Computed values

Nb3VSn2 (space group Amm2, orthorhombic) (in the HfNb3Sn2 lattice) was studied in r2SCAN (remark: without LO-TO splitting), where its highest zone-center phonon equals 205 cm⁻¹.

Within HSE06, SnCSi (space group P3m1, trigonal) is found to have a formation energy of 0.74 eV per atom.

Within r2SCAN, Ta8Ga (space group I4/mmm, tetragonal) is found to have a density of 15.78 g/cm³, a mean distance to the nearest neighbour of 2.832 Å, a lattice constant a of 9.644 Å, a lattice constant c of 3.433 Å and a mean distance from the Ga site to its 8 nearest neighbours of 2.827 Å.

Hg3MgSe4 (space group R3m) was studied in r2SCAN, where its calculated band gap equals 0.00 eV.

CoIr7 (space group Fm-3m, cubic) was studied in SCAN, where its density of states within about 0.2 eV of the Fermi level equals 0.781 states/eV per atom, its spin polarisation near the Fermi level equals -1.96 % and its largest spin moment on one atom equals 2.292 μB.

Within r2SCAN, YZr4O9 (space group P1) (at 5 GPa) is found to have a density of states within about 0.4 eV of the Fermi level of 0.284 states/eV per atom.

Within r2SCAN+rVV10, GeSn3S7Se (space group P3m1, trigonal) (in the HfSn3S7Se lattice) (remark: without LO-TO splitting) is found to have a highest zone-center phonon of 358 cm⁻¹.

Within r2SCAN, InAl3P2Sb2 (space group R3m, rhombohedral) is found to have an electron effective mass of 0.14 electron masses.

Within AM05, CsNa2LaI6 (space group R3, rhombohedral) (remark: doubtful: it includes the strain energy of another functional's geometry) is found to have a formation energy of -1.48 eV per atom.

BaSrNCl (space group R3m, rhombohedral) was studied in PBEsol (remark: without LO-TO splitting), where its highest zone-center phonon equals 380 cm⁻¹.

Within HSE06, AlTaO4 (aluminum tantalate) (space group F-43m, cubic) is found to have a density of 3.199 g/cm³, a mean distance to the nearest neighbour of 1.760 Å, a lattice constant a of 8.265 Å and a mean distance from the Ta site to its 4 nearest neighbours of 1.834 Å. Experiment gives AlTaO4 (alumotantite, Pbcn) a density of 7.47 g/cm³.

wurtzite ZnS (space group P63mc) was studied in PBEsol, where its volume equals 19.2 Å³ per atom. In the lab, ZnS (P63mc) shows a volume of 19.81 Å³/atom (diffraction).

Within vdW-DF, SrYAuS3 (space group Cmcm, orthorhombic) (remark: doubtful: it includes the strain energy of another functional's geometry) is found to have a formation energy of -1.77 eV per atom.

ZrInSb2 (space group Amm2) was studied in PET-OMat-S (machine-learned potential), where its volume equals 25.4 Å³ per atom.

Ca6Cu2AuBi3 (space group Immm) was studied in r2SCAN, where its formation energy equals -0.65 eV per atom.

Within LDA, LaPdMnGe2 (space group I-4m2, tetragonal) (at 10 gigapascals) is found to have a density of states within about 0.2 eV of the Fermi level of 0.788 states/eV per atom and a largest spin moment on one atom of 0.000 μB.